Calculated properties

Q: What does DFT-r2SCAN give for LaMg₂Cu₂ [#12]?
A: The formation energy is -0.15 eV/atom.

Task: estimate the DFT-r2SCAN result for the Pt₂SnSb₃ (101) surface [#6].
Answer: surface energy 0.98 J/m2

Task: estimate the DFT-r2SCAN result for V₄O₉ [#62].
Answer: density 3.85 g/cm³, energy above competing phases 7 meV/atom, cohesive energy 5.96 eV/atom and states at Fermi level 0.11 per eV per atom
Experimentally, it has a density of 3.77 g/cm³ (orthorhombic, X-ray density).

Task: estimate the DFT-r2SCAN result for ZnSeO₄ [#216].
Answer: calculated band gap 3.52 eV

Q: What does DFT-r2SCAN give for NdNiGe2 [Cmcm]?
A: The volume is 18.5 Å³/atom.

Task: estimate the DFT-HSE06 result for BaBiF₅ [#15].
Answer: calculated least direct gap 5.90 eV

Task: estimate the r2SCAN+rVV10 result for the orthorhombic Sb₂Se₃ (100) surface [#62].
Answer: ionization potential 5.32 eV
In experiments on it, the ionisation energy is 5.13 eV (orthorhombic, Pbnm setting, (100) face, XPS valence band edge and secondary electron cut-off).

Q: What does DFT-r2SCAN give for the Co₃Si (20-21) surface [#194]?
A: The work function is 4.58 eV.

Task: estimate the PBEsol+DMFT at 600 K with a fixed double counting, paramagnetic result for Hf6Fe16Si7 [Fm-3m].
Answer: paramagnet's gap by DMFT 0.0 eV, mass enhancement by DMFT 1.71, electronic heat capacity coefficient γ by DMFT, per formula unit 133.7 mJ/(mol K²), largest instantaneous local moment along one axis by DMFT 1.90 μB and lasting local moment by DMFT 0.73 μB

Task: estimate the r2SCAN+DMFT at 600 K with U = 4.5 eV, J = 0.35 eV and a fixed double counting, paramagnetic result for Cr₃P [#82] (u: 4.5, j: 0.35, double counting: fixed, bands: r2scan, kelvin: 600).
Answer: paramagnet's gap by DMFT 0.0 eV, mass enhancement by DMFT 1.25, electronic heat capacity coefficient γ by DMFT, per formula unit 12.8 mJ/(mol K²), paramagnet's largest lasting local moment along one axis by DMFT 0.18 μB and largest instantaneous local moment along one axis by DMFT 1.81 μB

Q: What does DFT-r2SCAN give for the ordered BeTe₀.₅Se₀.₅ (112) surface [#115]?
A: The surface energy is 0.44 J/m2.

Task: estimate the DFT-r2SCAN result for LaRuSn₂ [#63].
Answer: shear modulus 37.3 GPa and Young's modulus 98 GPa